Benchmark for SnP3 (R-3m)

### Volume
| source | value | notes |
|---|---|---|
| r²SCAN+rVV10 | 20.85 Å³/atom | calculated |
| r2SCAN | 21.26 Å³/atom | calculated |
| PBEsol | 20.21 Å³/atom | calculated |
| RPBE | 22.57 Å³/atom | calculated |
| PET-MAD-S 1.6 (machine-learned potential) | 20.85 Å³/atom | calculated |
| LDA | 19.66 Å³/atom | calculated |
| PET-OMAD-S (machine-learned potential) | 20.26 Å³/atom | calculated |
| PBE | 21.63 Å³/atom | calculated |
| SevenNet-l3i5 (machine-learned potential) | 21.68 Å³/atom | calculated |
| optB88-vdW | 21.9 Å³/atom | calculated |
| optB86b-vdW | 20.99 Å³/atom | calculated |
| WC | 20.46 Å³/atom | calculated |
| PET-OMat-S (machine-learned potential) | 21.45 Å³/atom | calculated |
| PBE+rVV10L | 21.03 Å³/atom | calculated |
| experiment | 20.65 Å³/atom | diffraction |

### Density
| source | value | notes |
|---|---|---|
| r2SCAN | 4.13 g/cm³ | calculated |
| r²SCAN+rVV10 | 4.21 g/cm³ | calculated |
| PBEsol | 4.34 g/cm³ | calculated |
| PBE | 4.061 g/cm³ | calculated |
| optB86b-vdW | 4.19 g/cm³ | calculated |
| experiment | 4.1 g/cm³ | 273 K |

### Lattice constant c
| source | value | notes |
|---|---|---|
| r2SCAN | 10.76 Å | calculated |
| PBE | 10.77 Å | calculated |
| PBEsol | 10.27 Å | calculated |
| experiment | 10.521 Å | XRD |